Computed values

According to DFT (PBEsol), tetragonal ordered ZnS<sub>0.5</sub>Se<sub>0.5</sub> [P-4m2] (+3% biaxial strain in the (100) plane) has an average volume per atom of 22 Å3/atom.

According to DFT (PBE), orthorhombic KNbO<sub>3</sub> (potassium niobate) [Amm2] (started as Amm2) has an average volume per atom of 13 Å3/atom. Experimentally, it has a volume of 12.94 Å³/atom (diffraction).

According to DFT (PBEsol), monoclinic ordered In<sub>0.5</sub>GaAl<sub>0.5</sub>O<sub>3</sub> [Cm] (-0.8% biaxial strain in the (001) plane) has an average volume per atom of 11 Å3/atom.

According to MACE-MPA-0 (machine-learned potential), rhombohedral ordered Si<sub>0.5</sub>Ge<sub>0.25</sub>Sn<sub>0.25</sub> [R3m] (-1.2% biaxial strain in the (0001) plane) has an average volume per atom of 24 Å3/atom.

At the DFT-LDA level, monoclinic Na<sub>2</sub>H<sub>2</sub>OS [Pm] (+1.6% uniaxial strain along [001]) shows an average volume per atom of 13 Å3/atom.

According to RPBE, CaPdF6 [R-3] has an average volume per atom of 15 Å3/atom. In experiments on CaPdF6 (R-3), the volume is 14.18 Å³/atom (diffraction).

At the DFT (PBE) level, Mg2CuO3 [Immm] (-0.8% uniaxial strain along [010]) shows an average volume per atom of 10 Å3/atom.

At the SevenNet-0 (machine-learned potential) level, tetragonal ordered Ba<sub>0.5</sub>Ca<sub>0.5</sub>HfO<sub>3</sub> [P4/mmm] shows an average volume per atom of 14 Å3/atom.

At the vdW-DF-cx level, coccinite (mercuric iodide) (-2.4% biaxial strain in the (001) plane) (remark: doubtful: it relaxed to a cell whose proportions differ from the given one's by over 8%) shows an average volume per atom of 37 Å3/atom. Experimentally, unstrained HgI2 (P42/nmc) has a volume of 39.46 Å³/atom (diffraction).

At the DFT (PBE) level, trigonal MgS (magnesium sulfide) [P3m1] (-1% biaxial strain in the (0001) plane) shows an average volume per atom of 23 Å3/atom. As measured, unstrained MgS (Fm-3m) has a volume of 17.61 Å³/atom (diffraction).

At the DFT (PBEsol) level, hexagonal ordered Mo<sub>0.5</sub>W<sub>0.5</sub>N [P-6m2] (P-6m2 order with 8% unlike pairs) shows an average volume per atom of 10 Å3/atom.

According to rev-vdW-DF2, cubic arsenic trioxide (remark: doubtful: two programs disagree under rev-vdW-DF2) has an average volume per atom of 16 Å3/atom. As measured, As2O3 (Fd-3m) has a volume of 16.97 Å³/atom (295 K, diffraction).

According to DFT (PBE), monoclinic ordered Hf<sub>0.5</sub>Ti<sub>0.5</sub>O<sub>2</sub> [P2/c] (-1% uniaxial strain along [001]) has an average volume per atom of 11 Å3/atom.

According to DFT (r2SCAN), B2 LaAg has an average volume per atom of 28 Å3/atom. In the lab, it shows a volume of 26.58 Å³/atom (diffraction).

According to MACE-MPA-0 (machine-learned potential), Hf2ZrTiO8 [Pm] has an average volume per atom of 12 Å3/atom.

At the rSCAN level, rock-salt TiN [Fm-3m] (+2% uniaxial strain along [001]) shows an average volume per atom of 10 Å3/atom. In the lab, unstrained TiN (Fm-3m) shows a volume of 9.49 Å³/atom (diffraction).

At the DFT (PBE) level, tetragonal ordered InAs<sub>0.5</sub>P<sub>0.5</sub> [P-4m2] shows an average volume per atom of 28 Å3/atom.

At the DFT (PBEsol) level, FeCo2Sn3 [Cmmm] shows an average volume per atom of 17 Å3/atom.

At the DFT (PBE) level, orthorhombic SrTiPt<sub>2</sub>Ga<sub>2</sub> [Imm2] (at 0.5 GPa) shows an average volume per atom of 20 Å3/atom.

According to SCAN, hcp indium has an average volume per atom of 26 Å3/atom. Measurements on In (I4/mmm) find a volume of 26.14 Å³/atom (diffraction).

According to MACE-MPA-0 (machine-learned potential), In2Ga2SeTe3 [Fmm2] (at 3 GPa) has an average volume per atom of 28 Å3/atom.

According to PET-MAD-S 1.6 (machine-learned potential), Ga3AlP4 [P-4m2] has an average volume per atom of 20 Å3/atom.

According to DFT (PBE), orthorhombic PtAuSn<sub>8</sub> [C222] has an average volume per atom of 26 Å3/atom.

According to rev-vdW-DF2, cubic LuMg<sub>3</sub> [Pm-3m] has an average volume per atom of 24 Å3/atom.

According to MEAM (force field), monoclinic SiC (silicon carbide) [Cm] has an average volume per atom of 10 Å3/atom. Measurements on SiC (R3m) find a volume of 10.33 Å³/atom (diffraction).

At the MACE-MPA-0 (machine-learned potential) level, orthorhombic ordered Hf<sub>0.5</sub>Ti<sub>0.5</sub>Si [Pmc2<sub>1</sub>] shows an average volume per atom of 16 Å3/atom.

According to PET-MAD-S 1.6 (machine-learned potential), WTa3O8 [Pmmm] has an average volume per atom of 12 Å3/atom.

At the DFT (PBEsol) level, tetragonal Pb<sub>4</sub>SnS<sub>3</sub>Se<sub>2</sub> [I4mm] (-0.5% uniaxial strain along [100]) shows an average volume per atom of 26 Å3/atom.

At the DFT (PBEsol) level, hexagonal YNi<sub>4</sub>B [P6/mmm] shows an average volume per atom of 12 Å3/atom.

At the PET-MAD-S 1.6 (machine-learned potential) level, LaY4N5 [R-3m] (+1% biaxial strain in the (0001) plane) shows an average volume per atom of 16 Å3/atom.

According to DFT (PBE), cubic Tl (thallium) [Im-3m] has an average volume per atom of 31 Å3/atom. In the lab, it shows a volume of 29.25 Å³/atom (diffraction).

According to DFT (r2SCAN), cubic IrSi (iridium monosilicide) [Pm-3m] (at 1.5 GPa) has an average volume per atom of 13 Å3/atom. Experimentally, IrSi (Pnma) at ambient pressure has a volume of 13.99 Å³/atom (diffraction).